Calculated properties

GGA-PBEsol predicts that a (112̄0)-oriented ordered Hg₀.₅Zn₀.₅S surface (space group P3m1) (film thickness 3.9 Å) has an average nearest-neighbor distance of 2.296 Å, a slab thickness between the outermost nuclei of 2.558 Å and a minimum distance between any two atoms of 2.244 Å. HSE06@PBE predicts that a (001)-oriented orthorhombic zinc monoantimonide surface (space group Pbca) (film thickness 4.0 Å) has an ionization potential of 4.81 eV. GGA-PBE predicts that a (010)-oriented Ga₃AsBi₂ surface (space group Imm2) (film thickness 6.5 Å) (remark: doubtful) has a density of states within about 0.2 eV of the Fermi energy of 0.128 states/eV per atom. In the lab, WSSe (P3m1) shows an optical gap of 1.89 eV (film, 1 layer, 4 K, reflectance contrast and photoluminescence). PBE+D3(BJ) predicts that WSSe (space group P6̄m2) has a calculated max. energy gap near EF of 0.280 eV and a calculated ε(lowest unoccupied) − ε(highest occupied) of 0.280 eV. GGA-PBE predicts that a neutral missing Sb atom (v_Sb) (next to 4 Al) in GaAl₂Sb₃ (space group P3m1) (pure-element reservoirs, 24-atom supercell) has a formation enthalpy of 3.24 eV. GGA-PBEsol predicts that MgNi₂O₃ (space group P3̄m1) has a highest spin magnetic moment among all atomic sites of 0.318 μ_B. PBE+D2 predicts that a sheet of CdCl2-type NiCl2 (space group R-3m) (1 layer) has a highest spin magnetic moment among all atomic sites of 1.471 μ_B. LDA predicts that a neutral missing In atom (v_In) in ordered Sc₀.₅In₀.₅N (space group Pmmn) (pure-element reservoirs, 32-atom supercell) (remark: doubtful: it includes the strain energy of another functional's geometry) has a formation enthalpy of 5.00 eV. GGA-PBE predicts that a neutral missing B atom (v_B) in AlB2-type yttrium diboride (36-atom supercell at -1% (0001) epitaxial strain) has a density of states within about 0.4 eV of the Fermi energy of 0.352 states/eV per atom. r²SCAN gives a neutral Zn vacancy in smithsonite (ZnCO3) (space group R-3c) (40-atom cell) a mean outward relaxation of the nearest neighbours around the defect of 0.133 Å and a maximum atomic displacement in the host lattice of 0.174 Å. GGA-PBE predicts that the (100) surface of HfZrTi2O8 (space group I-4m2) (6.8 Å film) has a surface energy σ of 0.65 J/m². PET-MAD-S 1.6+D3(BJ) (machine-learned potential) gives a (100)-oriented Mg₂CdO₃ surface (space group C2/m) (film thickness 6.6 Å) a surface energy σ of 0.95 J/m². PBE+D3(BJ) predicts that Ga incorporated on the Si sublattice (Ga_Si) (site 1 of 5) in PbSi₅C₆ (space group P3m1) (substituted fraction x = 1/15) has a calculated max. energy gap near EF of 1.145 eV and a calculated ε(lowest unoccupied) − ε(highest occupied) of 0.000 eV. TPSS gives a neutral Sb interstitial in CdZrSb2 (space group P3m1) (36-atom cell, from the pure elements) (remark: doubtful: it includes the strain energy of another functional's geometry) a formation enthalpy of 0.43 eV. GGA-PBE predicts that HfZrTiGeO₈ (space group I4̄) has a density of 6.638 g/cm³, an average nearest-neighbor distance of 1.887 Å, a cell parameter a of 4.953 Å, a lattice constant c of 10.57 Å, a mean interatomic distance between germanium and its 4 nearest neighbouring atoms of 1.802 Å and a mean interatomic distance between titanium and its 4 nearest neighbouring atoms of 1.866 Å. GGA-PBE predicts that Cd2Zn8TeS5Se4 (space group Pm) has a hole conductivity effective mass (directional harmonic mean) of 0.343 m_0. r²SCAN predicts that In substituting for Sn (next to 1 Ge and 3 Si) in Sn2Ge5Si (space group P3m1) (25% In) (remark: doubtful: the smearing may have much effect on the result) has a cell spin magnetic moment of 0.195 μ_B and a highest spin magnetic moment among all atomic sites of 0.026 μ_B. GGA-PBE predicts that Zr incorporated on the Y sublattice (Zr_Y) in LaYO₃ (lanthanum yttrium oxide) (space group P3m1) (substituted fraction x = 1/6) (remark: doubtful: it includes the strain energy of another functional's geometry) has an energy of substitution of 2.28 eV. LDA predicts that a neutral Be antisite on the Ge site (Be_Ge) in Li₂Be₂GeS (space group P4mm) (pure-element reservoirs, 24-atom supercell) (remark: doubtful: it includes the strain energy of another functional's geometry) has a formation enthalpy of 2.45 eV. HSE06+D3(BJ) gives a (112̄0)-oriented ordered Rb₀.₅K₀.₅H surface (space group R3̄m) (film thickness 8.3 Å) an ionization potential of 4.02 eV. GGA-PBE gives a (110)-oriented ordered Sn₀.₅Si₀.₅C surface (space group I4̄2d) (film thickness 5.0 Å) an average nearest-neighbor distance of 1.857 Å, a slab thickness between the outermost nuclei of 3.952 Å and a minimum distance between any two atoms of 1.580 Å. LDA predicts that SnMoS₂Se₂ (space group Cm) has a density of states within about 0.2 eV of the Fermi energy of 0.371 states/eV per atom. GGA-PBE gives Al₃Ga₃PN₅ (space group P1) (remark: doubtful: it includes the strain energy of another functional's geometry) a formation energy referenced to the Cm phases of Ga₆PN₅ and Al₆PN₅ of 3.738 meV/atom. r2SCAN+D3(BJ) gives N incorporated on the S sublattice (N_S) (site 4 of 6) in TaWMoS₆ (space group P3m1) (substituted fraction x = 1/24) a cell parameter a of 3.212 Å, a lattice constant c of 18.27 Å, an average distance from the impurity site to the 3 nearest atoms of 2.009 Å and a ΔV/V (per-atom volumes) of -0.925 %. PW91+U gives a thin film exposing the (111) face of Li₂Te (lithium telluride) (around 11 angstroms thick, outermost lithium swapped out for sodium) an ionization potential of 2.79 eV. r²SCAN predicts that β-tin(IV) nitride has a cell parameter a of 8.856 Å and a lattice constant c of 3.440 Å. LDA predicts that a neutral Zr self-interstitial (Zrᵢ) in alpha-zirconium (space group P6₃/mmc) (pure-element reservoirs, 36-atom supercell) (remark: doubtful: it includes the strain energy of another functional's geometry) has a formation enthalpy of 1.85 eV. GGA-PBEsol predicts that a thin film exposing the (110) face of TlAs (around 9 angstroms thick, outermost arsenic swapped out for bismuth) has a density of states within about 0.2 eV of the Fermi energy of 0.170 states/eV per atom. GGA-PBEsol gives a (110)-oriented ordered Sn₀.₅Ge₀.₅Sb surface (space group I4̄2d) (film thickness 5.7 Å) a work function of 4.38 eV. GGA-PBEsol gives the (110) surface of half-Heusler TiNiSn (space group F-43m) (4.1 Å film) an average nearest-neighbor distance of 2.369 Å, a slab thickness between the outermost nuclei of 2.510 Å and a minimum distance between any two atoms of 2.255 Å. PET-OMAD-S (machine-learned potential) predicts that a nanosheet of Bi₂Sb₄Te₆Se₃ has a mixing enthalpy ΔH_mix with respect to Bi₂Sb₄Te₉ and Bi₂Sb₄Se₉ in the same 2D structure of 8.370 meV/atom. GGA-PBE predicts that AgTe₂Se (space group I4/mmm) has a cell parameter a of 5.823 Å, a lattice constant c of 6.186 Å, a density of 7.000 g/cm³, an average nearest-neighbor distance of 2.911 Å and a minimum distance between any two atoms of 2.911 Å.